First-principles data

| compound | space group | system | lab value | method | calculated smallest direct gap [eV] |
|---|---|---|---|---|---|
| ScPb2NbO6 | Amm2 | +1% biaxial strain in the (001) plane | unstrained ScPb2NbO6 (alloy, Pm-3m): band gap = 3.2 eV (optical absorption edge) | WC | 2.633 |
| Li2BiNbO6 | R3 | +2% biaxial strain in the (10-10) plane, other dimensions held | - | PBE | 1.338 |
| InGaAlAs3 | Imm2 | -1.5% uniaxial strain along [010], other dimensions held | - | HSE06@PBE | 0.991 |
| AgBiO2 | P4mm | on the lattice of AuBiO2 | - | HSEsol | 1.563 |
| LiNa3O2 | R-3m | - | - | PBEsol | 1.087 |
| PbSrTi2O6 | P4mm | - | - | PBEsol0 | 4.601 |
| LiHNb2O6 | R3 | - | - | HSE03 | 4.459 |
| HfTiS4 | P-3m1 | +2.4% uniaxial strain along [0001], other dimensions held | - | GW (G₀W₀@PBE) | 1.551 |
| diamond (carbon) | - | - | smallest direct gap = 7.3 eV (diamond, Γ25'v to Γ15c) | r²SCAN | 5.887 |
| hexagonal-diamond germanium | P6_3/mmc | - | - | r2SCANh | 0.495 |
| rutile-type silica | - | at 4 GPa | SiO2 (P42/mnm) at ambient pressure: optical gap = 8.75 eV (single crystal, 290 K, optical absorption threshold) | HSEsol | 7.683 |
| HfSiO4 | F-43m | -2.4% uniaxial strain along [111] | - | HSE06@PBE | 6.385 |